Computed values

tetragonal AlCo2Fe (P4/mmm), constrained to the FeCo2Sn lattice by r2SCAN => density of electronic states g(E) within roughly 0.2 eV on either side of the Fermi level 0.699 states/eV per atom, Fermi velocity averaged over the Fermi surface 2.694 10⁵ m/s, electron spin polarization in an energy window around EF -51.91 %, max. atomic spin moment ms 3.043 μB [observed: CoFe0.5Al0.5 (Pm-3m): ordered moment 2.68 μB (film, 10 nm, for Fe, 300 K, XMCD sum rules)]
tetragonal Si5TaTi4 (P4/mmm) by PBEsol => density of electronic states g(E) within roughly 0.2 eV on either side of the Fermi level 0.590 states/eV per atom
hexagonal SRO (P63mc), under 15 GPa pressure by LDA => density of electronic states g(E) within roughly 0.2 eV on either side of the Fermi level 0.677 states/eV per atom
hexagonal CuGe2La2Ni (P-6m2), ε_biax = +1% in the (0001) plane by BEEF-vdW => density of electronic states g(E) within roughly 0.2 eV on either side of the Fermi level 0.769 states/eV per atom
NbWRuCu5 (Pmm2) by r2SCAN (remark: doubtful: the average over energy may be far from the value at the Fermi level itself, and can even change the other way) => density of electronic states g(E) within roughly 0.2 eV on either side of the Fermi level 0.950 states/eV per atom
orthorhombic Ge3Ni2RhSc3 (Amm2), +4.5% shear, axes [001] and [010] by r2SCAN => density of electronic states g(E) within roughly 0.2 eV on either side of the Fermi level 0.464 states/eV per atom, strain energy 7.841 meV per atom, tangential stress 3.524 GPa
LaPtPdAl2 (P4/nmm) by MS-PBEl => density of electronic states g(E) within roughly 0.2 eV on either side of the Fermi level 0.748 states/eV per atom
IrCo3Ni2 (Amm2) by HSE12s (remark: doubtful: the cell isn't fully relaxed) => density of electronic states g(E) within roughly 0.2 eV on either side of the Fermi level 0.277 states/eV per atom, electron spin polarization in an energy window around EF -19.61 %, max. atomic spin moment ms 2.454 μB
tetragonal ordered Fe3Si0.5Ge0.5 (P4/mmm), non-spin-polarized by r2SCAN => density of electronic states g(E) within roughly 0.2 eV on either side of the Fermi level 1.592 states/eV per atom
monoclinic Au6Ni2Ta (C2/m) by r2SCAN => density of electronic states g(E) within roughly 0.2 eV on either side of the Fermi level 0.381 states/eV per atom
Mn2C (I4/mcm) by PBEsol+SOC => density of electronic states g(E) within roughly 0.2 eV on either side of the Fermi level 1.014 states/eV per atom, max. atomic spin moment ms 0.306 μB, maximum absolute local orbital moment 0.003 μB
tetragonal Au2BRh4Sc2 (I4/mmm) by HSE06 => density of electronic states g(E) within roughly 0.2 eV on either side of the Fermi level 0.253 states/eV per atom
hexagonal Ba2In (P-62m) by HSE06 (remark: doubtful) => density of electronic states g(E) within roughly 0.2 eV on either side of the Fermi level 0.954 states/eV per atom
trigonal AlLuSi2 (P-3m1) by HISS => density of electronic states g(E) within roughly 0.2 eV on either side of the Fermi level 0.251 states/eV per atom
CuAl2-type AgIn2, +0.5% strain applied along the [110] axis by r2SCAN => density of electronic states g(E) within roughly 0.2 eV on either side of the Fermi level 0.380 states/eV per atom
SrAu2In2 (P4/nmm) by HSE06 => density of electronic states g(E) within roughly 0.2 eV on either side of the Fermi level 0.394 states/eV per atom
orthorhombic CrOs3 (Pmmn) by LDA (VWN) => density of electronic states g(E) within roughly 0.2 eV on either side of the Fermi level 0.801 states/eV per atom
cubic GeIr2Mn (Fm-3m), constrained to the ZnIr2Ge lattice by PBEsol+SOC => density of electronic states g(E) within roughly 0.2 eV on either side of the Fermi level 0.648 states/eV per atom, max. atomic spin moment ms 3.565 μB, maximum absolute local orbital moment 0.061 μB
tetragonal B2La2N2PdRh (P-4m2) by SCAN => density of electronic states g(E) within roughly 0.2 eV on either side of the Fermi level 0.275 states/eV per atom
tetragonal In3PtZr4 (P4/mmm) by HSE06 => density of electronic states g(E) within roughly 0.2 eV on either side of the Fermi level 0.580 states/eV per atom, GH 49.75 GPa, Young's modulus (Voigt–Reuss–Hill average) 129.9 GPa, C11 159.6 GPa, C12 87.96 GPa, C13 86.26 GPa
tetragonal titanium digermanide (I4/mmm), constrained to the WGe2 lattice by SCAN+rVV10 => density of electronic states g(E) within roughly 0.2 eV on either side of the Fermi level 0.792 states/eV per atom, Fermi velocity averaged over the Fermi surface 4.761 10⁵ m/s
In3GaBi4 (R-3m), on the lattice of In3GaSb4 by PBEsol => density of electronic states g(E) within roughly 0.2 eV on either side of the Fermi level 0.562 states/eV per atom
tetragonal Ge2Hf3 (P4/mbm), under 2.5 GPa pressure by r2SCAN => density of electronic states g(E) within roughly 0.2 eV on either side of the Fermi level 0.611 states/eV per atom
tetragonal ordered GaTe0.5S0.5 (P4/mmm), under 2 GPa pressure by rSCAN => density of electronic states g(E) within roughly 0.2 eV on either side of the Fermi level 0.319 states/eV per atom, Fermi velocity averaged over the Fermi surface 9.405 10⁵ m/s